Formula	Symmetry	System	Theory	Result	lab value
half-Heusler HfPtGe	F-43m	-	GGA-PBEsol	static dielectric constant 20.2	-
cubic TaNi2Ga	No. 225	using the HfNi2Ga cell parameters	r²SCAN	net magnetic moment 0.00 μB/atom	-
half-Heusler TiCoAs	-	-	r²SCAN	lowest optical phonon at the zone centre (negative if imaginary) 255.0 cm⁻¹; mean lattice thermal conductivity at 300 K 34.30 W/(m K); mean lattice thermal conductivity at 300 K with a single isotope of each element 35.23 W/(m K)	-
monoclinic HfS3	No. 11	-3% [010] uniaxial strain	PBEsol on HSE06 bands+SOC	electron mobility at 300 K (mean over directions) 87.46 cm²/(V s); electron mobility at 300 K (along the stress) 148.4 cm²/(V s); electron mobility at 300 K (across the stress, on average) 56.98 cm²/(V s); hole mobility at 300 K (mean over directions) 45.16 cm²/(V s); hole mobility at 300 K (along the stress) 97.75 cm²/(V s); hole mobility at 300 K (across the stress, on average) 18.86 cm²/(V s)	-
rhombohedral Y6MoO12	No. 148	[11-20], [1-100] shear strain component = +1.5%	GGA-PBEsol	static dielectric constant 27.5	-
cubic KTaO3	No. 221	initialized in Pm-3m symmetry	PET-OMat-S (machine-learned potential)	volume 13.1 Å³/atom	volume = 12.69 Å³/atom (298 K, diffraction)
rhombohedral LiRuF6	No. 148	-	M11	largest spin moment on one atom 2.527 μB	-
monoclinic In2Ti2O7	No. 12	-3% (001) biaxial strain	r²SCAN	lowest optical phonon at the zone centre (negative if imaginary) 87.91 cm⁻¹	-